Q: What does r²SCAN give for polar orthorhombic (Pca21) HfO2 with Ca on 6.25% of the cation sites and Ta on 12.5% of the cation sites (stress-free, one quasi-random Hf26Ta4Ca2O64 cell) (remark: not checked against measurements)?
A: The lattice constant a is 5.255 Å, the lattice constant b is 5.028 Å and the lattice constant c is 5.070 Å.

Q: What does r²SCAN+rVV10 give for KTaO3 (perovskite, 8 f.u. cell, 6 Na in place of K) (one quasi-random cell, stress-free, space group P42mc, pseudocubic axes a ≤ b ≤ c) (remark: not checked against measurements)?
A: The lattice constant a is 3.900 Å, the lattice constant b is 3.914 Å, the lattice constant c is 3.914 Å and the volume per formula unit is 59.74 Å³.

Q: What does r²SCAN+rVV10 give for anatase TiO2 co-doped with 1 Nd on Ti and 1 F on O sites per 16 formula units (lowest arrangement found, stress-free, space group P1, the ideal anatase cell's axes a ≤ b) (remark: not checked against measurements)?
A: The lattice constant a is 3.778 Å, the lattice constant b is 3.802 Å, the lattice constant c is 9.879 Å, the volume per formula unit is 35.47 Å³ and the largest deviation of a cell angle from 90° is 0.2 degrees.

Task: estimate the HSE result for layered Y-doped Pca2₁ HfO2, Y on 12.5% of cation sites filling adjacent cation planes ⊥ b in turn, with compensating vacancies on 3.12% of O sites (stress-free, Hf28Y4O62 cell) (remark: not checked against measurements).
Answer: lattice constant a 5.245 Å, lattice constant b 5.084 Å and lattice constant c 5.105 Å

Q: What does GGA-PBEsol give for Na/Nb co-doped CaTiO3 perovskite (4 Na replacing Ca and 4 Nb replacing Ti per 8 f.u.) (one quasi-random cell, stress-free, space group P1, pseudocubic axes a ≤ b ≤ c) (remark: not checked against measurements)?
A: The lattice constant a is 3.838 Å, the lattice constant b is 3.852 Å, the lattice constant c is 3.861 Å and the volume per formula unit is 57.07 Å³.

Task: estimate the r²SCAN result for TaIr (Pmma, no. 51) (remark: the lattice has imaginary phonons at 295 K in one or more functionals).
Answer: lattice constant a 13.781 Å, lattice constant b 2.8606 Å and lattice constant c 4.8286 Å
Measurements on TaIr (Pmma) find a = 13.661, b = 2.83, c = 4.803 Å (diffraction, on the paper's own axes).

Q: What does DFT-LDA give for the layered hexagonal polymorph of Zn0.67Mg0.33O (kept unbuckled) with sodium on 8.33% of the metal sites and 4.17% of the oxygen sites vacant for charge balance (stress-free, one quasi-random Zn28Mg16Na4O46 cell) (remark: not checked against measurements)?
A: The lattice constant a is 3.442 Å and the lattice constant c is 4.299 Å.

Q: What does DFT-LDA give for sphalerite-structure AlN:(Be,Ge) with 4.17 at.% Be and 4.17 at.% Ge relative to all cations (stress-free, one quasi-random Al44Be2Ge2N48 cell) (remark: not checked against measurements)?
A: The lattice constant a is 4.331 Å.

Task: estimate the DFT-LDA result for layered hexagonal ZnO doped with 8.33 cat% Co, held flat (stress-free, one quasi-random Zn44Co4O48 cell) (remark: not checked against measurements).
Answer: lattice constant a 3.370 Å and lattice constant c 4.409 Å

Q: What does r²SCAN+rVV10 give for sphalerite-structure GaN:(Ca,Sn) with 12.5 at.% Ca and 12.5 at.% Sn relative to all cations (stress-free, one quasi-random Ga36Ca6Sn6N48 cell) (remark: not checked against measurements)?
A: The lattice constant a is 4.634 Å.

Task: estimate the GGA-PBEsol result for rutile TiO2 with 1 Ga for Ti and 1 V for Ti in 16 formula units (lowest arrangement found, stress-free, space group Cm, the ideal rutile cell's axes a ≤ b) (remark: not checked against measurements).
Answer: lattice constant a 4.594 Å, lattice constant b 4.594 Å, lattice constant c 2.937 Å, volume per formula unit 30.99 Å³ and largest deviation of a cell angle from 90° 0.3 degrees

Task: estimate the r²SCAN+rVV10 result for cubic rocksalt (B1) AlN with calcium and germanium substituting 25% and 25% of the cations, respectively (stress-free, one quasi-random Al24Ca12Ge12N48 cell) (remark: not checked against measurements).
Answer: lattice constant a 4.375 Å

Task: estimate the GGA-PBEsol result for layered hexagonal (held flat) GaN with Sr on 25% of the cation sites and Ti on 25% of the cation sites (stress-free, one quasi-random Ga24Sr12Ti12N48 cell) (remark: not checked against measurements).
Answer: lattice constant a 3.574 Å and lattice constant c 4.798 Å

Q: What does GGA-PBEsol give for rock-salt MgO co-substituted on the Mg site by 1 B and 1 Li in 16 formula units (lowest arrangement found, stress-free, space group Cm, pseudocubic axes a ≤ b ≤ c) (remark: not checked against measurements)?
A: The lattice constant a is 4.201 Å, the lattice constant b is 4.201 Å, the lattice constant c is 4.231 Å, the volume per formula unit is 18.66 Å³ and the largest deviation of a cell angle from 90° is 0.7 degrees.

Task: estimate the r²SCAN+rVV10 result for sphalerite-structure AlN:(Sr,Si) with 16.7 at.% Sr and 16.7 at.% Si relative to all cations (stress-free, one quasi-random Al32Sr8Si8N48 cell) (remark: not checked against measurements).
Answer: lattice constant a 4.516 Å

Q: What does r²SCAN+rVV10 give for cubic rocksalt (B1) Al0.67Sc0.33N with magnesium and hafnium substituting 4.17% and 4.17% of the cations, respectively (stress-free, one quasi-random Al28Sc16Hf2Mg2N48 cell) (remark: not checked against measurements)?
A: The lattice constant a is 4.249 Å.

Task: estimate the r²SCAN result for AlN in the flat-layer P6_3/mmc-type hexagonal structure (planarity imposed), with Sr on 8.33% and Ge on 8.33% of cation sites (stress-free, one quasi-random Al40Sr4Ge4N48 cell) (remark: not checked against measurements).
Answer: lattice constant a 3.378 Å and lattice constant c 4.297 Å

Q: What does GGA-PBEsol give for AlN in the flat-layer P6_3/mmc-type hexagonal structure (planarity imposed), with Mg on 25% and V on 12.5% of cation sites (stress-free, one quasi-random Al30Mg12V6N48 cell) (remark: not checked against measurements)?
A: The lattice constant a is 3.369 Å and the lattice constant c is 4.180 Å.

Task: estimate the GGA-PBEsol result for ZnO in the flat-layer P6_3/mmc-type hexagonal structure (planarity imposed), with Na on 8.33% and Y on 8.33% of cation sites (stress-free, one quasi-random Zn40Na4Y4O48 cell) (remark: not checked against measurements).
Answer: lattice constant a 3.479 Å and lattice constant c 4.544 Å

Q: What does HSE give for polar orthorhombic (Pca21) Hf0.75Zr0.25O2 with Si on 6.25% of the cation sites (stress-free, one quasi-random Hf23Zr7Si2O64 cell) (remark: not checked against measurements)?
A: The lattice constant a is 5.313 Å, the lattice constant b is 5.001 Å and the lattice constant c is 5.045 Å.

Task: estimate the r²SCAN result for layered hexagonal ZnO doped with 8.33 cat% Cd, held flat (clamped to the wurtzite phase's (0001) plane at +3% biaxial strain, one quasi-random Zn44Cd4O48 cell) (remark: not checked against measurements).
Answer: lattice constant a 3.365 Å and lattice constant c 4.682 Å

Task: estimate the RPBE result for Si (P63/mmc) (hexagonal-diamond structure).
Answer: lattice constant a 3.872 Å and lattice constant c 6.395 Å

Q: What does r²SCAN+rVV10 give for rocksalt SrO with 2 Sr replaced by Be in a supercell of 16 formula units (one quasi-random cell, stress-free, space group P-1, pseudocubic axes a ≤ b ≤ c) (remark: not checked against measurements)?
A: The lattice constant a is 5.086 Å, the lattice constant b is 5.092 Å, the lattice constant c is 5.107 Å, the volume per formula unit is 32.99 Å³ and the largest deviation of a cell angle from 90° is 2.9 degrees.

Task: estimate the r²SCAN result for polar orthorhombic (Pca21) HfO2 with Ca on 3.12% of the cation sites and W on 3.12% of the cation sites (stress-free, one quasi-random Hf30CaWO64 cell) (remark: not checked against measurements).
Answer: lattice constant a 5.254 Å, lattice constant b 5.035 Å and lattice constant c 5.067 Å